DFT results

## La8SbP3Te4 (R-3m), selenium substitutional on phosphorus, substituted fraction x = 1/6
PET-OMAD-S (machine-learned potential) results
substitution energy: -0.8 eV

## dicalcium plumbide(100) surface (Pnma), 11.0 Å thick
HSEsol results
computed smallest valence-to-conduction band gap at the same k-point: 0.898 eV
observed: bulk Ca2Pb (Pnma): band gap = 0.46 eV (temperature dependence of resistivity)

## Mg6S5Se(010) surface (C2/m), 11.1 Å thick
r²SCAN results
ionization potential (IP): 5.3 eV

## PbCd3S4 (Cm), Cl substituting for S (next to 3 Cd), 1 in 16
r2SCAN+rVV10 results
remark: doubtful: it includes the strain energy of another functional's geometry
substitution energy: 0.4 eV